With GGA-PBEsol, we obtain for Cd$_{2}$MgZn$_{3}$O$_{6}$ (P1, triclinic) a volume of 13.2 A^3/atom.
With HSE06@PBE, we obtain for AlGaN$_{2}$(100) surface (Pca2$_{1}$, orthorhombic) (11.0 Å film) a calculated band gap of 3.30 eV.
With GGA-PBE, we obtain for In3SbP2 (I-4m2) (remark: doubtful) a modulus of rigidity (Hill average) of 19.92 GPa, an aggregate Young's modulus Y (VRH) of 52.69 GPa, an elastic constant C$_{11}$ of 70.58 GPa, an elastic constant C$_{12}$ of 41.35 GPa, an elastic constant C$_{13}$ of 38.02 GPa and an elastic constant C$_{33}$ of 70.35 GPa.
Calculations on Bi substituting for Te (next to 3 Re) in ReMoS2Te2 (P3m1) (1 in 8) with DFT-LDA yield an electronic DOS in a window of about ±0.4 eV centered on the Fermi energy of 0.322 states/eV per atom.
With PET-MAD-S 1.6 (machine-learned potential), we obtain for BiSbTe (P3m1, trigonal) a volume of 34.5 A^3/atom.
Calculations on Mn$_{2}$AsPO$_{8}$ (Amm2, orthorhombic) with GGA-PBE (remark: doubtful: the cell and its end members may not have kept one structure) yield a mixing enthalpy with respect to Cmcm MnPO$_{4}$ and Cmcm MnAsO$_{4}$ of 7.600 meV per atom.
Calculations on an Al atom occupying a Zn lattice site (site 1 of 2) in alpha-Zn$_{3}$V$_{2}$O$_{8}$ (1 in 6) with GGA-PBE yield a total spin moment m$_{s}$ of the cell of 1 μB and a maximum site-projected spin moment of 0.260 μB.
With GGA-PBEsol, we obtain for a (10-10) film of TaN (about 8 Å thick, with Ru for the outermost Ta) a mean distance to the closest neighbouring atom of 2.034 Å, a thickness t measured between outermost atomic centres of 5.460 Å and a substituent–host nearest-neighbor distance in the film of 2.009 Å.
As measured, BN (P-6m2) has an optical gap of 5.83 eV (film, 1 layer, UV-vis absorption). Calculations on a sheet of BN (P-6m2) (3 layers) with GGA-PBEsol yield a calculated band gap of 4.31 eV.
With r2SCAN meta-GGA, we obtain for a neutral N vacancy defect in TaNbCN (P3m1, trigonal) (36-atom cell) an electronic DOS in a window of about ±0.4 eV centered on the Fermi energy of 0.464 states/eV per atom.
Calculations on K$_{4}$BiSbO$_{5}$ (Amm2, orthorhombic) with GGA-PBE yield a volume of 23.0 A^3/atom.
Calculations on TiNbO$_{4}$(010) surface (Cmmm, orthorhombic) (10.1 Å film) with GGA-PBEsol yield a surface energy per unit area of 0.62 J/m².